monoclinic CoVAsO6 [#9] / DFT (PBEsol) / largest single-site spin moment (m_max) 2.394 Bohr magnetons
SnGeO2 [Pmn21] / rev-vdW-DF2 / ΔH_f -1.3 eV atom⁻¹
cotunnite SrF2 / DFT (PBE) (remark: doubtful: it includes the strain energy of another functional's geometry) / ΔH_f -3.9 eV atom⁻¹; vs measured: SrF2 (Fm-3m): formation enthalpy = -1218 kJ/mol (298 K)
monoclinic MgCd2Se3 [#4], +1% uniaxial deformation along [010] / DFT (PBEsol) (remark: doubtful: it relaxed to a cell whose proportions differ from the given one's by over 8%) / atomic volume 28 Å^3/atom
Cs2TlBiCl6 [Fm-3m] / HSE06@PBE / calculated smallest direct gap 2.403 eV
orthorhombic Sr4Fe6WO16 [#42] / PBE+U / magnetization M 0.0 Bohr magnetons per atom
trigonal WMoS2Se2 [#164] / hybrid DFT (HSE06) / calculated smallest direct gap 1.887 eV; vs measured: WMoS2Se2 (alloy, P63/mmc): optical gap = 1.74 eV (nanostructure, UV-Vis absorbance)
Zr2CrCN2 [P-3m1] / DFT (PBE) / magnetization M 0.4 Bohr magnetons per atom
h-BN [P63/mmc], +2% uniaxial strain along [11-20] / rev-vdW-DF2 / atomic volume 9 Å^3/atom; vs measured: unstrained BN (P63/mmc): volume = 9.04 Å³/atom (diffraction)
SrHfFe2Ga10 [Pmmm] / DFT (PBEsol) (remark: doubtful: it includes the strain energy of another functional's geometry) / ΔH_f -0.3 eV atom⁻¹
AgCu2Au [P3m1], +2.4% biaxial strain in the (10-10) plane / DFT (PBEsol) / unit-cell edge length c 8.936 Å / theoretical density 12.21 g/cm3 / average distance from each atom to its closest neighbor 2.610 Å / shortest Ag–neighbor distance in the first coordination shell 2.717 Å / distance from Ag to its farthest first-shell neighbor 3.016 Å
tetragonal Sn2ZrTiO6 [#123] / DFT (PBEsol) (remark: without LO-TO splitting) / highest Γ-point phonon frequency 757 cm-1
α-SnSe [Pnma], +0.75% uniaxial strain along [010] / LDA (VWN) / conduction-band effective mass 0.14 m_e
trigonal Ga3N2P [#156], -3% (0001) biaxial strain / DFT (PBE) / calculated bandgap energy 0.0 eV
NbZrS2Te2, ultrathin sheet, biaxial in-plane strain ε = +1.2% / r2SCAN+rVV10 / average DOS within approximately ±0.2 eV of the Fermi level 0.569 states/eV per atom
rhombohedral In3GaSbP3 [#160], -0.5% (0001) biaxial strain / DFT (PBE) / ΔE vs. the undeformed cell 0.471 meV per atom / average in-plane stress (tensile positive) -0.569 GPa
orthorhombic Al3PAs2 [#44] / DFT (PBEsol) / lowest Γ-point phonon frequency excluding acoustic modes (imaginary reported as negative) 91.90 cm-1
YLuO3 [P3m1], +2.4% biaxial strain in the (0001) plane / DFT (PBE) / lowest Γ-point phonon frequency excluding acoustic modes (imaginary reported as negative) 115.2 cm-1 / mean clamped-ion dielectric constant 4.388 / static refractive index n(0) averaged over directions 2.095 / Δn (n_e − n_o) -0.021
CdIn [P-6m2] / PW91 (remark: doubtful) / average v_F 12.67 10⁵ m/s
monoclinic HfZr5N6 [#10], -1.2% (001) biaxial strain / PET-OMat-S (machine-learned potential) / ΔE vs. the undeformed cell 4.286 meV per atom / average in-plane stress (tensile positive) -4.816 GPa
BiSbO4 [Cmmm], +1.6% biaxial strain in the (001) plane, other dimensions held / MACE-MPA-0 (machine-learned potential) / ΔE vs. the undeformed cell 7.120 meV per atom / average in-plane stress (tensile positive) 4.641 GPa
AuBe5-type LuCu5, -1% (001) biaxial strain / DFT (PBEsol) / theoretical density 10.08 g/cm3 / average distance from each atom to its closest neighbor 2.537 Å / shortest Cu–neighbor distance in the first coordination shell 2.388 Å / distance from Cu to its farthest first-shell neighbor 2.976 Å / lattice strain Δd/d_0 of the (001) planes 1.201 %
Ta5MoC6 [P-3m1] / PET-MAD-S 1.6 (machine-learned potential) / lowest Γ-point phonon frequency excluding acoustic modes (imaginary reported as negative) 66.59 cm-1
LaScGaN3 [I4mm] / PET-OMAD-S (machine-learned potential) (remark: without LO-TO splitting) / highest Γ-point phonon frequency 609 cm-1